Calculations on YScGa2O6 (space group P-3m1) with r2SCAN meta-GGA yield a theoretical E<sub>g</sub> of 3.29 eV.

Calculations on Nb<sub>2</sub>AsP (space group Imm2, No. 44) with MACE-MPA-0 (machine-learned potential) yield a volume per atom of 16.5 A^3/atom.

Calculations on PdPtNi2 (space group Pmm2) with EAM (force field) yield a bulk modulus B of 184 GPa.

Calculations on Cr<sub>3</sub>Ir (space group Pm-3n, No. 223) with PET-MAD-S 1.6 (machine-learned potential) yield a lowest ω<sub>opt</sub>(Γ) (< 0 if imaginary) of -71.21 1/cm.

Calculations on Nb<sub>2</sub>FePt<sub>3</sub> (space group R-3m, No. 166) with r2SCAN meta-GGA (remark: not the ground state) yield a density of states N(E) averaged over approximately E<sub>F</sub> ± 0.2 eV of 0.728 states/eV per atom, a spin polarisation near the Fermi level of -5.58 % and a largest local magnetic moment (spin contribution) of 3.125 μ_B.

With GFN1-xTB (tight binding), we obtain for PbGe<sub>5</sub>C<sub>2</sub> (space group P3m1, No. 156) a volume per atom of 18.9 A^3/atom.

Calculations on GaAl<sub>3</sub>N<sub>4</sub> (space group Cm, No. 8) (+1.2% (001) biaxial strain) with DFT (PBEsol) yield a longest Al bond length in the first coordination shell of 1.922 Å and a strain perpendicular to the (001) plane of -0.862 %.

Calculations on Mg<sub>2</sub>YCSb (space group P4/mmm, No. 123) with SCAN yield a density of states N(E) averaged over approximately E<sub>F</sub> ± 0.2 eV of 0.098 states/eV per atom.

With DFT (PBE), we obtain for Ru3Pd2Ge2Si3 (space group Cmmm) (at 4.5 GPa) a density of states N(E) averaged over approximately E<sub>F</sub> ± 0.2 eV of 0.310 states/eV per atom.

Calculations on Li<sub>4</sub>NaF<sub>5</sub> (space group I4/mmm, No. 139) (+3.38% [001]/[100] shear strain) with vdW-DF-cx (remark: doubtful) yield a directional harmonic mean hole mass ⟨1/m<sub>h</sub>*⟩⁻¹ of 2.422 m_0.

With DFT (PBE), we obtain for Al<sub>3</sub>P<sub>2</sub>As (space group Cm, No. 8) a calculated density of 2.769 g/cm3, an avg. NN distance r<sub>NN</sub> of 2.400 Å, a lattice parameter a of 6.839 Å, a lattice parameter b of 11.85 Å, a unit-cell edge length c of 6.840 Å and a lattice angle β of the conventional cell of 109.5 deg.

With EAM (force field), we obtain for W3Mo2 (space group C2/m) (+1.6% biaxial strain in the (001) plane) a volume per atom of 16.2 A^3/atom.

With DFT-LDA, we obtain for Ba2SnTiO6 (space group Fm-3m) (remark: doubtful: it includes the strain energy of another functional's geometry) a formation energy of -3.03 eV/atom.

With DFT (PBEsol), we obtain for VTaC2 (space group I41/amd) (-1% uniaxial strain along [100]) a unit-cell edge length c of 8.595 Å, a calculated density of 10.71 g/cm3, an avg. NN distance r<sub>NN</sub> of 2.117 Å, a shortest Ta nearest-neighbour distance of 2.137 Å, a longest Ta bond length in the first coordination shell of 2.188 Å and a strain averaged over the two transverse directions of 0.144 %.

Calculations on TiPtSi (space group Pnma, No. 62) (-2% (010) biaxial strain) with DFT (PBEsol) (remark: without LO-TO splitting) yield a highest-frequency Γ mode without LO–TO splitting of 469 1/cm.

With DFT (PBEsol), we obtain for Li2AuP (space group P63/mmc) (remark: without LO-TO splitting) a highest-frequency Γ mode without LO–TO splitting of 438 1/cm.

Calculations on Na<sub>6</sub>AsPO<sub>8</sub> (space group P23, No. 195) (under an applied pressure of 5 GPa) with r2SCAN meta-GGA yield a lattice parameter a of 5.814 Å, a calculated density of 3.142 g/cm3, an avg. NN distance r<sub>NN</sub> of 1.846 Å, a shortest As nearest-neighbour distance of 1.693 Å, a longest As bond length in the first coordination shell of 1.693 Å and a relative change in volume ΔV/V<sub>0</sub> of -7.018 %.

Calculations on Zr2NbSnTe8 (space group P2/m) with MACE-MPA-0 (machine-learned potential) (remark: doubtful: it relaxed to a cell whose proportions differ from the given one's by over 8%) yield a formation energy of -0.57 eV/atom.

Calculations on Cd<sub>3</sub>BiNAs<sub>2</sub> (space group P-6m2, No. 187) with DFT-LDA yield a volume per atom of 25.2 A^3/atom.

Calculations on CoAlO<sub>3</sub> (space group R-3, No. 148) (under an applied pressure of 9 GPa) with DFT (PBEsol) (remark: doubtful) yield a m<sub>e</sub>* of 1.73 m_0.

With DFT (PBEsol), we obtain for ScCu<sub>3</sub>Se<sub>3</sub> (space group R-3, No. 148) (+3% (0001) biaxial strain) a directional harmonic mean hole mass ⟨1/m<sub>h</sub>*⟩⁻¹ of 0.262 m_0, an E<sub>strained</sub> − E<sub>unstrained</sub> of 13.07 meV per atom and a half-trace of the in-plane stress tensor (compression negative) of 3.816 GPa.

Calculations on Zn<sub>6</sub>GaAl<sub>3</sub>O<sub>12</sub> (space group Cm, No. 8) (+2% (001) biaxial strain) with r2SCAN meta-GGA yield a lattice parameter a of 28.30 Å, a lattice parameter b of 3.192 Å, a unit-cell edge length c of 5.303 Å, a calculated density of 5.111 g/cm3, an avg. NN distance r<sub>NN</sub> of 1.928 Å and a shortest Al nearest-neighbour distance of 1.758 Å.

When GaAs (F-43m) is measured, the volume is 22.59 Å³/atom (diffraction). Calculations on SC16 GaAs with DFT (PBE) yield a volume per atom of 22.1 A^3/atom.

Calculations on D03 Ni<sub>3</sub>Sn with DFT (PBE) yield a density of states N(E) averaged over approximately E<sub>F</sub> ± 0.2 eV of 0.719 states/eV per atom and a mean magnitude of the group velocity on the Fermi surface of 4.610 10⁵ m/s.